Computed values

Calculations on CoFe3O6 (P-1, #2) with r2SCAN+U yield a theoretical lowest direct bandgap of 1.42 eV.
With r²SCAN, we obtain for LiO3 (Fdd2, #43) a theoretical lowest direct bandgap of 2.48 eV.
Calculations on SrHgSiS4 (Ama2, #40) with PBE yield a theoretical lowest direct bandgap of 2.38 eV.
In experiments on SrBiO2Cl (Cmcm), the band gap is 3.5 eV (powder). Calculations on SrBiO2Cl (I4mm) with HSE06 yield a theoretical lowest direct bandgap of 3.56 eV.
With HSE06, we obtain for LuSeCl (Pmmn, #59) a theoretical lowest direct bandgap of 3.14 eV.
Experimentally, NaV2O5 (Pmmn) has an optical gap of 0.9 eV (single crystal, 300 K, ellipsometry). Calculations on NaV2O5 (Pmmn) with r2SCAN+U yield a theoretical lowest direct bandgap of 0.91 eV.
Calculations on CuVF7 (P2_1/m, #11) with r2SCAN+U yield a theoretical lowest direct bandgap of 0.34 eV.
Calculations on TlF (Fm-3m, #225) with PBE yield a theoretical lowest direct bandgap of 2.25 eV.
With HSE06, we obtain for orthorhombic CsSnBr3 a theoretical lowest direct bandgap of 1.19 eV.
Calculations on RbCu2TaSe4 (Ama2, #40) with HSE06 yield a theoretical lowest direct bandgap of 2.59 eV.
With HSE06+D3, we obtain for CuSbSCl2 (Cmcm, #63) a theoretical lowest direct bandgap of 1.49 eV, a theoretical density of 4.68 g cm⁻³ and a decomposition energy (negative if stable) of 38 meV per atom.
With r2SCANh, we obtain for BaHf(BO3)2 (R-3) a theoretical lowest direct bandgap of 6.38 eV, a theoretical density of 5.55 g cm⁻³ and a decomposition energy (negative if stable) of -37 meV per atom.
When LaOI (P4/nmm) is measured, the optical gap is 4.82 eV (powder, diffuse reflectance edge) and the band gap is 4.82 eV (powder, diffuse reflectance). Calculations on LaOI (P4/nmm) with HSE06+D3 yield a theoretical lowest direct bandgap of 4.41 eV, a theoretical energy gap including spin-orbit interaction of 4.05 eV, a theoretical density of 6.33 g cm⁻³ and a decomposition energy (negative if stable) of -182 meV per atom.
With r2SCAN+rVV10, we obtain for KAgCl2 (P-3m1, #164) a theoretical lowest direct bandgap of 3.27 eV.
Calculations on Cs3Li3SbAs (R3m, #160) with HSE06 yield a theoretical lowest direct bandgap of 2.03 eV.
With HSE06, we obtain for Na2CuP (Cmcm, #63) a theoretical lowest direct bandgap of 1.47 eV, a theoretical density of 2.95 g cm⁻³ and a decomposition energy (negative if stable) of -40 meV per atom.
With PBE, we obtain for KCdF3 (Im-3, #204) a theoretical lowest direct bandgap of 3.28 eV.
Calculations on CsFeO2 (I-42d, #122) with PBE yield a theoretical lowest direct bandgap of 1.92 eV.
With HSE06, we obtain for RbSn (C2/c, #15) a theoretical lowest direct bandgap of 1.35 eV.
Calculations on KAlH4 (Cmcm, #63) with HSE06 yield a theoretical lowest direct bandgap of 6.42 eV.
Calculations on ordered CsI0.8Br0.2 (Cmmm, #65) with HSE06 yield a theoretical lowest direct bandgap of 4.64 eV, a theoretical density of 3.37 g cm⁻³ and a decomposition energy (negative if stable) of 30 meV per atom.
With HSE06, we obtain for Rb2CuScCl6 (Fm-3m, #225) a theoretical lowest direct bandgap of 3.75 eV.
With PBE0, we obtain for Mg5B6O14 (P-1, #2) a theoretical lowest direct bandgap of 7.78 eV, a theoretical density of 2.77 g cm⁻³ and a decomposition energy (negative if stable) of 60 meV per atom.
Calculations on PdSnF6 (R-3, #148) with r²SCAN yield a theoretical lowest direct bandgap of 2.48 eV.